DFT results

PBE+U predicts that LiV2P2O8 [P21] has a magnetic moment per atom of 0.39 μB/atom.
PBE gives tetragonal ScInAlN3 [I4mm] (remark: doubtful) a CBM effective mass of 0.32 m₀.
LDA predicts that PdPt2Co3O6 [C2/m] (at 16 GPa) has an average DOS within approximately ±0.4 eV of the Fermi level of 0.268 states/eV per atom.
PBEsol predicts that α-LiAlO2 [R-3m] (+0.75% biaxial strain in the (0001) plane) (remark: without LO-TO splitting) has a maximum zone-center phonon frequency (no LO-TO splitting) of 705 1/cm.
optB88-vdW gives monoclinic W4Se3Te5 [Pm] (+1.5% (001) biaxial strain, out-of-plane dimension fixed) an average DOS within approximately ±0.4 eV of the Fermi level of 0.276 states/eV per atom, a strain-induced change in total energy of 6.741 meV atom⁻¹ and a direction-averaged in-plane stress σip (positive for tension) of 2.653 GPa.
MACE-MPA-0 (machine-learned potential) gives monoclinic Pd5CoSi2Ge [Pm] a lowest zone-centre optic mode frequency (negative when imaginary) of 74.89 1/cm.
PBEsol predicts that rhombohedral In3AlO6 [R3] has a calculated minimum direct energy gap of 1.871 eV.
SevenNet-l3i5 (machine-learned potential) predicts that 2H-SiGe has an atomic volume of 21.9 Å³ per atom.
HSE06@PBE predicts that monoclinic HfSSe [C2/m] (shear strain of +3.6% between the [010] and [100] directions) has a calculated bandgap of 1.07 eV.
rSCAN predicts that rhombohedral BiSb [R3m] has an atomic volume of 34.3 Å³ per atom.
PBE predicts that rhombohedral InGaAl2O6 [R3] has a lattice parameter a of 5.083 Å, a c lattice constant of 13.58 Å, a mass density of 5.485 g/cm3 and an avg. NN distance rNN of 1.939 Å.
PBEsol predicts that trigonal CrCuSeTe [P3m1] (uniaxially strained by +1.6% along [0001], zero transverse strain) has a magnetic moment per atom of 0.76 μB/atom.
LDA gives α-Ti3C2Si (+3% (0001) biaxial strain, out-of-plane dimension fixed) a calculated bandgap of 0.00 eV. Measurements on unstrained Ti3C2Si (P63/mmc) find a band gap of 0 eV (a metal, no gap).
PBEsol predicts that Sc2GaAlO6 [R3] (+1.5% biaxial strain in the (0001) plane) has an atomic volume of 10.5 Å³ per atom.
RPBE predicts that orthorhombic TiVO4 [Cmmm] has an average DOS within approximately ±0.2 eV of the Fermi level of 0.492 states/eV per atom, a spin polarisation of the electronic states near the Fermi level of 99.87 % and a largest atomic spin magnetic moment of 0.954 Bohr magnetons.
PET-OMAD-S (machine-learned potential) gives tetragonal MgZnO2 [P4/mmm] (under uniaxial strain of +2% in the [100] direction) a strain-induced change in total energy of 3.068 meV atom⁻¹ and a uniaxial normal stress (compression negative) of 4.953 GPa.
PBEsol predicts that tetragonal BaNiS2 [P4/nmm] (under uniaxial strain of +2% in the [110] direction) (remark: doubtful) has an average DOS within approximately ±0.2 eV of the Fermi level of 0.506 states/eV per atom.
PET-OMat-S (machine-learned potential) gives NbNiSi4 [R-3m] a lowest zone-centre optic mode frequency (negative when imaginary) of 133.3 1/cm.
r2SCAN predicts that CsCl-type AuLi (using the AuZn cell parameters) has an average DOS within approximately ±0.2 eV of the Fermi level of 0.215 states/eV per atom, a mean magnitude of the group velocity on the Fermi surface of 11.90 10⁵ m/s, an elastic stiffness coefficient c11 of 43.86 GPa, an elastic stiffness coefficient c12 of 47.94 GPa and an elastic stiffness coefficient c44 of 36.27 GPa.
PBE gives a sheet of CuI (in-plane uniaxial ε = -1.5%, ⊥ shortest lattice translation) a CBM depth below vacuum of 2.70 eV.
PBE predicts that MgZnSn2O6 [R3] (remark: doubtful: it includes the strain energy of another functional's geometry) has an enthalpy of formation of -1.78 eV/atom.
rev-vdW-DF2 predicts that h-BN (+1.5% isotropic strain within the (0001) plane) has an atomic volume of 9.3 Å³ per atom. As measured, unstrained BN (P63/mmc) has a volume of 9.04 Å³/atom (diffraction).
LDA predicts that SnSiGeO6 [P2] has an atomic volume of 16.9 Å³ per atom.
HSE06@PBE predicts that trigonal WMoSe3Te [P3m1] has a calculated bandgap of 1.07 eV.
PBEsol gives monoclinic HfTi3Si4 [P21/m] (uniaxially strained by -2.25% along [100], zero transverse strain) an average DOS within approximately ±0.4 eV of the Fermi level of 0.378 states/eV per atom.
PBEsol gives hexagonal TiC [P-6m2] an average DOS within approximately ±0.2 eV of the Fermi level of 0.210 states/eV per atom and a mean magnitude of the group velocity on the Fermi surface of 2.565 10⁵ m/s.
PBEsol predicts that a sheet of GaTe has a lowest zone-centre optic mode frequency (negative when imaginary) of 43.10 1/cm.
EAM (force field) predicts that orthorhombic AuAg3 [Cmmm] has a lowest zone-centre optic mode frequency (negative when imaginary) of 61.51 1/cm.
PBE gives cubic CoMn [Pm-3m] an atomic volume of 11.7 Å³ per atom.
PET-OMat-S (machine-learned potential) gives rock-salt ScSb a polycrystalline shear modulus in the Voigt-Reuss-Hill approximation of 31.79 GPa, a Young's modulus (Voigt–Reuss–Hill average) of 81.80 GPa, an elastic stiffness coefficient c11 of 144.9 GPa, an elastic stiffness coefficient c12 of 23.28 GPa and an elastic stiffness coefficient c44 of 19.95 GPa.
rVV10 predicts that trigonal Sn2Re2SeTe7 [P3m1] has an enthalpy of formation of 0.16 eV/atom.
PBEsol gives monoclinic Tl2BiSbTe4 [C2/m] a lowest zone-centre optic mode frequency (negative when imaginary) of 38.88 1/cm.